First-principles data

formula	symmetry	system	theory	remark	highest Γ-point phonon frequency [cm⁻¹]	lab value
tetragonal W₃ZrGeSi₇	I4mm	-	PET-OMAD-S (machine-learned potential)	without LO-TO splitting	387	-
cubic CsPbF3	Pm-3m	-	DFT (PBE)	without LO-TO splitting	129	-
HgZnSe2	P3m1	+4.5% shear strain between [11-20] and [1-100]	MACE-MPA-0+D3(BJ) (machine-learned potential)	without LO-TO splitting	202	-
Cd2STe	R-3m	-	DFT (PBEsol)	without LO-TO splitting	191	-
α-quartz silicon dioxide	-	at a pressure of 3 GPa	DFT (PBE)	without LO-TO splitting	1119	SiO2 (P3221) at ambient pressure: highest zone-centre phonon 1157 cm⁻¹ (1.5 K, infrared reflectivity fit)
TiW	Pm-3m	+1% biaxial strain in the (001) plane	r2SCAN meta-GGA	without LO-TO splitting	247	-
AlB2-type NbB2	P6/mmm	-	DFT (PBEsol)	without LO-TO splitting	818	-
GeSi3	P3m1	at 0.5 GPa	revPBE	without LO-TO splitting	479	Si0.75Ge0.25 (diamond-type random alloy, Fd-3m): highest zone-centre phonon 502 cm⁻¹ (film, 300 K, Raman scattering)